Calculated properties

Formula & Space group & System & lab value & Theory & Remark & Result \\
\hline
W$_{3}$TaB$_{4}$ & Amm2 & biaxial ε$_{∥}$ = +2%, (100) plane & - & r²SCAN & - & lattice parameter a 6.122 Å; b-axis length 3.259 Å; length of lattice vector c 8.697 Å; D$_{calc}$ 14.85 g/cm³; average nearest-neighbor distance 2.096 Å; shortest W–X distance (X in the first shell) 2.336 Å \\
C$_{2}$H$_{3}$P & Cmc2$_{1}$ & - & - & vdW-DF3-opt2 & - & atomic volume 12.7 Å³/atom \\
defect chalcopyrite mercury gallium selenide & - & - & band gap 1.95 eV & PBE0@PBE & - & calculated band-gap energy 2.41 eV \\
NpAl$_{3}$ & Pm-3m & [110] axis strained by +4.5%, remaining dimensions unchanged & - & LDA+SOC & not the ground state & net spin moment 0.81 μ_B/atom \\
HfIrNi & Cmcm & - & - & r²SCAN & - & calculated band-gap energy 0.00 eV \\
HfTiN & P4/nmm & - & - & LDA & - & heat of formation -1.53 eV atom⁻¹ \\
U$_{2}$Nb & I4/mmm & - & - & MACE-MPA-0 (machine-learned potential) & - & lowest zone-centre optic mode frequency (negative when imaginary) -53.21 cm^-1 \\
BaCr4InO7 & F-43m & - & - & r²SCAN & - & DOS within ~0.4 eV of E$_{F}$ 0.477 states/eV per atom; electron spin polarization in an energy window around E$_{F}$ 99.04 %; largest single-site spin moment (m$_{max}$) 3.013 μ_B \\
InGeP & R3m & - & - & LDA & - & atomic volume 21.6 Å³/atom \\
Ba$_{2}$HfMoO$_{6}$ & Fm-3m & - & - & SevenNet-0 (machine-learned potential) & - & second-order elastic constant C$_{11}$ -40.05 GPa; second-order elastic constant C$_{12}$ 238.0 GPa; second-order elastic constant C$_{44}$ 58.15 GPa \\
Pt2Si & P-62m & +6.75% shear strain between [1-100] and [0001] & - & HSE & - & calculated band-gap energy 0.00 eV \\
barium monoaluminate & P6$_{3}$22 & +1.2% strain applied along the [0001] axis & - & HSE & - & average transverse strain -0.263 % \\